In experiments on WC (WC-type (Bh), P-6m2), the bulk modulus is 384 GPa (given as compressive modulus). With DFT (LDA), we obtain for WC in P63/mmc an incompressibility of 421 GPa.
Calculations on AgSnTlS3 in Cmcm (+1.6% (001) biaxial strain) with DFT (LDA) (remark: doubtful) yield a k at 589 nm of 1.327.
Calculations on MnAu2Ga in Fm-3m with DFT-PBEsol (remark: without LO-TO splitting) yield an ω_max(Γ) of 172 1/cm.
Calculations on TaPt2Se3Te3 in Cm (at a pressure of 8 GPa) with r²SCAN+D3(BJ) yield a length of lattice vector a of 18.63 Å, a b-axis lattice constant of 3.698 Å, a unit-cell parameter c of 5.610 Å, a crystallographic density Dx of 10.24 g/cm^3, a mean nearest-neighbour (NN) spacing of 2.539 Å and a shortest Ta–neighbor distance in the first coordination shell of 2.445 Å.
With DFT-r2SCAN, we obtain for Cd4Hg4Se7Te in Pmm2 (remark: doubtful: it includes the strain energy of another functional's geometry) an E_form of -0.47 eV per atom.
With DFT-PBEsol, we obtain for Sr2ZrIrO6 in C2/m a lowest zone-center optical phonon frequency (negative if imaginary) of 50.11 1/cm.
Calculations on theta-TaN in P-6m2 (+6.75% shear strain between [1-100] and [11-20]) with DFT-HSE06 yield an E(ε) − E(0) of 39.21 meV/atom and a σ_shear of 17.71 GPa.
Calculations on Na5HF4 in C2/m with DFT-PBEsol yield an electron band mass of 0.70 m0.
With SCAN+rVV10, we obtain for FeAsP in P2/m an electron band mass of 1.17 m0.
Experiment gives AgGaSe2 (I-42d) a volume of 24.42 Å³/atom (diffraction). With PET-OMat-S+D3(BJ) (machine-learned potential), we obtain for AgGaSe2 in Ibam a mean atomic volume of 22.2 Å³ per atom.
With DFT-r2SCAN, we obtain for Zr2OsSi2 in C2/m (fixed Zr2FeSi2 cell) a mean nearest-neighbour (NN) spacing of 2.491 Å and a ⟨dNN⟩ (Os site, 4-fold coordination) of 2.357 Å.
With DFT-r2SCAN, we obtain for VSnS3Se in Ima2 (-1% (001) biaxial strain) a computed energy band gap of 0.00 eV.
Calculations on SnGeBi4Se8 in R3m with DFT-PBEsol yield an electron band mass of 0.25 m0.
When unstrained HgTe (zincblende, F-43m) is measured, the band gap is 0.0 eV (298 K, zero-gap, direct). Calculations on HgTe in F-43m (-1% biaxial strain in the (110) plane) with B1WC (remark: doubtful: the k-mesh, or the interpolation on it, may be too coarse) yield a computed energy band gap of 0.34 eV.
With DFT-PBEsol, we obtain for WCo2Pt in I-4m2 (spins ferromagnetic) a mean density of states in a window of roughly ±0.4 eV centred on EF of 0.987 states/eV per atom, a spin polarisation in the vicinity of the Fermi level of -32.56 % and a largest atomic spin magnetic moment of 0.926 μB.
Calculations on Y4IrTe3 in Cmmm (P2/m order) with DFT-r2SCAN yield a length of lattice vector a of 8.843 Å, a b-axis lattice constant of 12.31 Å, a unit-cell parameter c of 4.219 Å, a crystallographic density Dx of 6.729 g/cm^3 and a mean nearest-neighbour (NN) spacing of 2.930 Å.